Calculated properties

Calculations on Rb substituting for K in perovskite KMgF3 (Pm-3m) (1 in 7) with PBE0@PBE yield a calculated widest DOS gap near the Fermi level EF of 10.44 eV and a calculated HOMO-LUMO gap of 10.44 eV.
With HSEsol, we obtain for CdHfO3 (Cm) a calculated widest DOS gap near the Fermi level EF of 3.450 eV and a calculated HOMO-LUMO gap of 3.450 eV.
With PBEsol, we obtain for Se substituting for P in Al3PSb2 (I-4m2) (1 in 5) a calculated widest DOS gap near the Fermi level EF of 0.696 eV and a calculated HOMO-LUMO gap of 0.000 eV.
Calculations on MgZnSi2N4 (Pc) with PBEsol+D3 yield a calculated widest DOS gap near the Fermi level EF of 3.304 eV and a calculated HOMO-LUMO gap of 3.304 eV.
Calculations on the neutral Se_Te defect (site 2 of 3) in a sheet of Sb4SeTe5 (20-atom cell) with PBE yield a calculated widest DOS gap near the Fermi level EF of 0.524 eV and a calculated HOMO-LUMO gap of 0.524 eV.
Calculations on the Bi_Ge defect in GeSi2N4 (Imma) (1 in 4) with PBE yield a calculated widest DOS gap near the Fermi level EF of 0.496 eV and a calculated HOMO-LUMO gap of 0.000 eV.
With TPSS, we obtain for the Sb_Sn defect in SnGeO4 (Pmn2_1) (1 in 4) a calculated widest DOS gap near the Fermi level EF of 0.619 eV and a calculated HOMO-LUMO gap of 0.000 eV.
With HSE06@PBE, we obtain for B substituting for Si in SiO2 (I-4) (1 in 12) a calculated widest DOS gap near the Fermi level EF of 6.057 eV, a calculated HOMO-LUMO gap of 1.034 eV, a M_tot per cell of 1 Bohr magnetons and a maximum spin magnetic moment on a single atom of 0.168 Bohr magnetons. When undoped SiO2 (quartz, P3121) is measured, the band gap is 9.0 eV (approximate).
Calculations on Ge7Si5 (P3m1) with WC yield a calculated widest DOS gap near the Fermi level EF of 0.280 eV and a calculated HOMO-LUMO gap of 0.280 eV.
Calculations on Ga4NP3 (P-4m2) with HSE06 yield a calculated widest DOS gap near the Fermi level EF of 1.351 eV and a calculated HOMO-LUMO gap of 1.351 eV.
Calculations on the I_Se defect (next to 4 Cd) in MgCd2Se3 (P3m1) (1 in 12) with r2SCAN yield a calculated widest DOS gap near the Fermi level EF of 1.378 eV and a calculated HOMO-LUMO gap of 0.000 eV.
Calculations on WMoSe4 (P-1) with HSE06 yield a calculated widest DOS gap near the Fermi level EF of 1.325 eV and a calculated HOMO-LUMO gap of 1.325 eV. As measured, Mo0.5W0.5Se2 (monolayer, P63/mmc) has an optical gap of 1.63 eV (monolayer, 12 K, photoluminescence).
Calculations on a neutral In-on-P antisite in InGaPSb (Pmm2) (32-atom cell) with revPBE+D3(BJ) yield a calculated widest DOS gap near the Fermi level EF of 0.225 eV and a calculated HOMO-LUMO gap of 0.000 eV.
With PBEsol, we obtain for the neutral v_Nb defect in zircon-type BNbO4 (36-atom cell) a calculated widest DOS gap near the Fermi level EF of 1.728 eV and a calculated HOMO-LUMO gap of 0.000 eV.
With TASK, we obtain for a neutral Si vacancy (4-fold site) in Si8C5Ge3 (P-4) (32-atom cell) a calculated widest DOS gap near the Fermi level EF of 0.206 eV and a calculated HOMO-LUMO gap of 0.000 eV.
Calculations on a neutral O vacancy in SnO2 (P3221) (27-atom cell) with HSE06@PBE yield a calculated widest DOS gap near the Fermi level EF of 3.233 eV and a calculated HOMO-LUMO gap of 3.233 eV. In experiments on SnO2 (P42/mnm), the band gap is 3.5 eV (n-type electrode).
Calculations on KNaH2S2 (Pm) with LDA yield a calculated widest DOS gap near the Fermi level EF of 2.560 eV and a calculated HOMO-LUMO gap of 2.560 eV.
With mBJ, we obtain for the neutral v_C defect (next to 4 C) in GeC7 (P-43m) (32-atom cell) a calculated widest DOS gap near the Fermi level EF of 1.138 eV and a calculated HOMO-LUMO gap of 1.138 eV.
With HSE06@PBE, we obtain for the neutral S_Zn defect (site 5 of 6) in Zn2SSe (P3m1) (36-atom cell) a calculated widest DOS gap near the Fermi level EF of 1.656 eV and a calculated HOMO-LUMO gap of 1.656 eV.
Calculations on MgZn3O4 (P3m1) with LDA yield a calculated widest DOS gap near the Fermi level EF of 1.162 eV and a calculated HOMO-LUMO gap of 1.162 eV. Measurements on MgZn3O4 (alloy, P63mc) find a band gap of 3.83 eV (film, optical absorption).
With SCAN, we obtain for WO2 (P6_3/mmc) a calculated widest DOS gap near the Fermi level EF of 1.109 eV and a calculated HOMO-LUMO gap of 1.109 eV.
With HSE06, we obtain for a 2D sheet of Bi2Sb2SeTe5 a calculated widest DOS gap near the Fermi level EF of 1.113 eV and a calculated HOMO-LUMO gap of 1.113 eV.
Calculations on P substituting for S in 2H-WS2 (P63/mmc) (under +2% of biaxial strain in the (0001) plane, 1 in 16) with LDA yield a calculated widest DOS gap near the Fermi level EF of 0.387 eV and a calculated HOMO-LUMO gap of 0.000 eV. Experimentally, undoped WS2 (2H, P63/mmc) has a band gap of 1.4 eV (bulk, indirect).
Calculations on the neutral v_Sb defect in PbSb2O6-type SrSb2O6 (P-31m) (27-atom cell) with HSE06 yield a calculated widest DOS gap near the Fermi level EF of 1.400 eV, a calculated HOMO-LUMO gap of 1.214 eV, a M_tot per cell of 5 Bohr magnetons and a maximum spin magnetic moment on a single atom of 0.657 Bohr magnetons. Measurements on undoped SrSb2O6 (P-31m) find a band gap of 5.0 eV (powder, optical).
With WC, we obtain for the neutral H_i defect in YSi2TaO8 (I-4m2) (36-atom cell) a calculated widest DOS gap near the Fermi level EF of 3.310 eV and a calculated HOMO-LUMO gap of 0.000 eV.
Calculations on Y4Sb2S3 (P-6m2) with HSEsol (remark: doubtful: the k-points may have missed a band edge, or a crossing of bands) yield a calculated widest DOS gap near the Fermi level EF of 0.305 eV and a calculated HOMO-LUMO gap of 0.305 eV.
With PBE+D3(BJ), we obtain for the Cl_Te defect in Ga4TeSe3 (P3m1) (1 in 4) a calculated widest DOS gap near the Fermi level EF of 0.326 eV and a calculated HOMO-LUMO gap of 0.000 eV.
Calculations on AlBN2 (P-4m2) (under -1.2% of biaxial strain in the (001) plane) with PBE yield a calculated widest DOS gap near the Fermi level EF of 3.166 eV and a calculated HOMO-LUMO gap of 3.166 eV.
Calculations on the neutral v_O defect (next to 1 Ge and 2 Mg) in Mg2SiGeO6 (Cm) (30-atom cell) with HSE06@PBE yield a calculated widest DOS gap near the Fermi level EF of 4.612 eV and a calculated HOMO-LUMO gap of 4.612 eV.
Calculations on Y substituting for Sr in KSrCO3F (Amm2) (under +2% of biaxial strain in the (11-20) plane, 1 in 4) with PBE yield a calculated widest DOS gap near the Fermi level EF of 4.020 eV and a calculated HOMO-LUMO gap of 0.000 eV. When undoped KSrCO3F (P-6m2) is measured, the optical gap is 6.36 eV (single crystal, UV transmission cut-off wavelength).
With PBE0, we obtain for the Zr_Y defect in y-Y2Si2O7 (1 in 8) a calculated widest DOS gap near the Fermi level EF of 4.859 eV, a calculated HOMO-LUMO gap of 2.855 eV, a M_tot per cell of 1 Bohr magnetons and a maximum spin magnetic moment on a single atom of 0.441 Bohr magnetons.
Calculations on As substituting for S in a sheet of Ge4Se3S (1 in 4) with HSE06 yield a calculated widest DOS gap near the Fermi level EF of 1.089 eV, a M_tot per cell of 1 Bohr magnetons and a maximum spin magnetic moment on a single atom of 0.095 Bohr magnetons.